DFT results

Q: What does MS-B86bl give for tetragonal BaPtGaSn2 [I4mm, No. 107]?
A: The volume is 25.2 Å³ per atom.

Q: What does HSE06 give for monoclinic CaMgAu2 [C2/m, No. 12]?
A: The volume is 22.5 Å³ per atom.

Task: estimate the r²SCAN+D3(BJ) result for tetragonal ordered MgSn0.5Si0.5N2 [I-42m, No. 121] (external pressure of 8 GPa).
Answer: volume 11.4 Å³ per atom

Q: What does HSE06 give for chalcopyrite AgGaS2 [I-42d, No. 122] (+0.75% uniaxial deformation along [001])?
A: The volume is 21.8 Å³ per atom.
As measured, unstrained AgGaS2 (I-42d) has a volume of 21.15 Å³/atom (diffraction).